crystal & space group & expt. & method & result \\
\hline
CePd2Si & Pnma & - & r2SCAN & max. atomic-sphere spin moment ms 0.92 μ_B; relative energy of the lowest-lying non-altermagnetic spin structure (lowest altermagnet taken as zero) -2.3 meV per magnetic atom \\
UNCl & C2/m & - & r²SCAN+rVV10 & computed fundamental gap including spin–orbit effects 0.00 eV \\
Zn4SiS6 & Cc & - & r2SCAN & electron effective mass 0.28 mₑ \\
C15 Laves phase GdRu2 & Fd-3m & GdRu2 (P63/mmc): formation enthalpy -65.1 kJ/mol (powder, direct synthesis calorimetry) & r2SCAN & formation energy per atom -0.25 eV atom⁻¹ \\
VTa4B6 & Cmmm & - & r2SCAN & shear modulus G 224 GPa; elastic modulus 538 GPa; Poisson ratio 0.20; theoretical density 12.3 g/cm³; bulk modulus (K) 297 GPa; AU 0.08 \\
MgCdTe2 & I-42d & - & r²SCAN+rVV10 shifted to the HSE06 gap & zero-frequency electronic refractive index 2.46; ion-clamped dielectric constant 6.04; 589 nm refractive index 2.68; optical birefringence (λ → ∞) 0.004; Δn at 589 nm 0.006; absorption threshold for vertical transitions at α = 1 μm⁻¹ 2.48 eV \\
YCuGe & P63/mmc & - & r2SCAN & bulk modulus B 96 GPa \\
AlCoFe2 & Pmmm & - & r2SCAN & imaginary part of the interband dielectric function at 3 eV 15; imaginary part of the interband dielectric function at 5 eV 6.3 \\